PBE run on lead manganese mercury oxide (Pb2MnHgO4) (space group P4/mmm), at 5 GPa finished: length of lattice vector a = 3.700 angstrom, unit-cell parameter c = 9.337 angstrom, mass density = 9.533 g/cc, mean nearest-neighbor separation = 2.172 angstrom, distance from mercury to the closest atom in its first coordination shell = 2.746 angstrom, maximum first-shell Hg–neighbour separation r_max = 2.746 angstrom
PET-OMat-S (machine-learned potential) run on lithium manganese arsenide (LiMnAs) (space group P4/nmm), +0.5% biaxial strain in the (001) plane finished: mean atomic volume = 16 A^3/atom [experimental value: unstrained LiMnAs (P4/nmm): volume 18.72 Å³/atom (diffraction)]
r²SCAN+rVV10 run on WO2Cl2 (space group Pmc21) (remark: doubtful) finished: m_e* = 0.67 m_e
PW91 run on B2 CoAl (space group Pm-3m), at 12 GPa finished: electronic density of states near the Fermi level (within about 0.2 eV) = 0.377 states/eV per atom, Fermi velocity averaged over the Fermi surface = 3.022 10⁵ m/s